Calculated properties

NaV$_{3}$O$_{8}$ (sodium trivanadate) (P2$_{1}$/m) / PBE+U / cell length a: 7.453 angstrom / lattice parameter b: 3.644 angstrom / cell length c: 12.30 angstrom / ∠(a, c) of the conventional cell: 107.4 deg [measured: b = 3.61, c = 7.345 Å (powder X-ray diffraction, on the paper's own axes)]
BeZnSe2 (P3m1), +4.5% shear strain between [0001] and [11-20] / PET-OMat-S+D3(BJ) (machine-learned potential) / lowest optical phonon frequency at Γ (imaginary shown as negative): 68.01 cm⁻¹